Simulation summary

| Compound | Space group | System | Theory | Result | expt. |
|---|---|---|---|---|---|
| cubic KTaO3 | - | under uniaxial strain of -1.5% in the [110] direction | GW (G0W0 from PBE) | theoretical smallest direct gap 4.046 eV | unstrained KTaO3 (Pm-3m): smallest direct gap 4.15 eV (295 K, spectroscopic ellipsometry) |
| Gd3Ge2Si3 | P-62c | - | PBE+U | formation energy -0.63 eV/atom | - |
| Ga2InB3As6 | P3m1 | - | rev-vdW-DF2 | formation energy 0.23 eV/atom | - |
| PbZrCO | P3m1 | cell parameters taken from PbGeCO | rev-vdW-DF2 | mean distance to the nearest neighbour 2.123 Å; mean distance from the Zr site to its 4 nearest neighbours 2.079 Å | - |